Ba₂SmInSe₅ (Cmc2₁)
functional: revPBE+D3
cell volume per atom: 29 Å³ per atom
measured: volume 29.67 Å³/atom (153 K, diffraction)